First-principles data

| Compound | Symmetry | System | Method | Remark | Atomic volume [Å^3/atom] | experiment |
|---|---|---|---|---|---|---|
| Al2O3 | R3m | -3% biaxial strain parallel to (0001) | rigid-ion Morse (force field) | - | 8.5 | unstrained Al2O3 (R-3c): volume = 8.47 Å³/atom (diffraction) |
| CsCl-type LiHg | - | - | GGA-PBEsol | doubtful | 17.6 | volume = 17.76 Å³/atom (diffraction) |
| WO3 | Pm-3m | - | DFT-LDA | - | 13.3 | WO3 (P21/c): volume = 13.24 Å³/atom (diffraction) |
| Al3B5Si | Amm2 | - | PET-MAD-S 1.6 (machine-learned potential) | - | 9.7 | - |
| CdI2-type PtSe2 | - | - | PBE+D3(BJ) | - | 19.8 | volume = 20.18 Å³/atom (diffraction) |
| Ni3Cu3Sn2 | Pm | external pressure of 9 GPa | revPBE | - | 13.2 | - |
| SbSBr | Pnma | -1.2% biaxial strain in the (100) plane | DFT-LDA | - | 24.4 | unstrained SbSBr (Pnma): volume = 26.75 Å³/atom (diffraction) |
| Ga2GeSiO7 | Cm | - | GGA-PBE | - | 11.5 | - |
| Ca4CI4 | I4/mmm | - | GGA-PBEsol | - | 28.4 | - |
| InBi | P6_3/mmc | - | PET-OMat-S (machine-learned potential) | - | 32.0 | InBi (P4/nmm): volume = 29.88 Å³/atom (diffraction) |
| Ta2WCN2 | Pm | - | GGA-PBE | - | 11.4 | - |
| defect chalcopyrite CdIn2Se4 | - | - | PET-MAD-S 1.6+D3(BJ) (machine-learned potential) | - | 28.5 | - |
| SrBaHf2O6 | P4/mmm | +1.6% biaxial strain parallel to (110) | GGA-PBE | - | 14.8 | - |
| LaAlGe | I4_1md | - | GGA-PBE | - | 23.7 | volume = 23.23 Å³/atom (diffraction) |
| PbTiO2S | P4/mmm | - | r²SCAN | - | 15.3 | - |
| Mn2IrCoGe2 | P-6m2 | +2% biaxial strain parallel to (0001) | MACE-MPA-0 (machine-learned potential) | - | 14.0 | - |
| Cd2Zn6S6TeSe | Pm | +2% biaxial strain parallel to (100) | GGA-PBEsol | - | 22.5 | - |
| InGaY2N4 | P-42m | - | GGA-PBE | - | 16.0 | - |
| PdAgCu2 | P4/mmm | -0.75% biaxial strain in the (001) plane | SevenNet-0 (machine-learned potential) | - | 14.2 | - |
| W2ReO9 | P-3m1 | - | DFT-LDA | - | 13.4 | - |
| ZnSnAsSb | R3m | -1% [1-100] uniaxial strain | PET-OMAD-S (machine-learned potential) | - | 27.6 | - |
| LiZn2InSe4 | I-42m | external pressure of 0.5 GPa | CHGNet 0.3.0 (machine-learned potential) | - | 25.0 | - |
| Ti3SiO8 | C2/m | +2% biaxial strain parallel to (001) | GGA-PBEsol | - | 9.9 | - |
| CdHg2S3 | P3m1 | - | GGA-PBEsol | - | 25.3 | - |
| AlIn3PAs3 | Pm | - | GGA-PBE | - | 27.0 | - |
| LuNbO4 | P21 | - | GGA-PBEsol | - | 11.5 | - |
| Y3In2BN6 | P4mm | - | r²SCAN | - | 13.3 | - |
| RuNiGe2 | P21 | at 12 GPa | GGA-PBE | - | 13.0 | - |
| CdZnTe2 | P3m1 | - | PBEsol+D3 | - | 29.9 | - |
| Bi3InN4 | I4/mmm | - | PET-OMAD-S (machine-learned potential) | - | 15.5 | - |
| ZrSiO4 | Ima2 | external pressure of 3 GPa | GGA-PBE | - | 19.3 | ZrSiO4 (I41/amd) at ambient pressure: volume = 10.94 Å³/atom (diffraction) |
| TbNi4As12 | Im-3 | - | GGA-PBE | - | 18.0 | - |